Simulation summary

Compound  Symmetry  System  measured  Functional  Volume [Å³ per atom]
auricupride (AuCu3)  -  -  volume 13.08 Å³/atom (diffraction)  PET-OMat-S (machine-learned potential)  13
GaAlBP3  P63mc  -  -  PBE+D3(BJ)  16
TaNbMo2Al12  Pmmm  (001) in-plane biaxial strain of -3%  -  r2SCAN  15
AlB3N2As2  Imm2  -  -  PBE+D3(BJ)  15
Sn3N4  I-43d  -  -  PBEsol  15
BiTiO3  Pm-3m  -  -  PET-OMat-S (machine-learned potential)  12
TiO2(B)  C2/m  ε_[010] = +0.75%, uniaxial  unstrained TiO2 (P42/mnm): volume 10.40 Å³/atom (diffraction)  PET-MAD-S 1.6 (machine-learned potential)  12
AlSb  Cmcm  -  AlSb (F-43m): volume 28.86 Å³/atom (diffraction)  PET-OMAD-S (machine-learned potential)  23